{"compound": "thallium bromide", "space_group": "P4_2/nmc", "method": "r2SCAN+rVV10", "volume [Å³/atom]": 34.0, "measured": "TlBr (Pm-3m): volume 31.52 Å³/atom (diffraction)"}
{"compound": "Ca2Fe2SbO8", "space_group": "C2", "method": "DFT (r2SCAN)", "volume [Å³/atom]": 12.5}
{"compound": "Ti3Ni3GaSi2", "space_group": "P-62m", "method": "DFT (r2SCAN)", "volume [Å³/atom]": 13.2}
{"compound": "U3Rh4Ge4", "space_group": "I-43m", "method": "DFT (r2SCAN)", "volume [Å³/atom]": 19.7}
{"compound": "rubidium chlorate", "space_group": "R3m", "method": "r2SCAN0", "volume [Å³/atom]": 17.1, "measured": "volume 17.51 Å³/atom (diffraction)"}
{"compound": "ZrCuSiP", "space_group": "P4/nmm", "method": "DFT (r2SCAN)", "volume [Å³/atom]": 15.2}
{"compound": "Cs2CoVCl6", "space_group": "Pmma", "method": "r2SCAN+U+rVV10", "volume [Å³/atom]": 26.6}
{"compound": "La2MoO6", "space_group": "Ccce", "method": "DFT (r2SCAN)", "volume [Å³/atom]": 15.0, "measured": "La2MoO6 (I-42m): volume 14.85 Å³/atom (diffraction)"}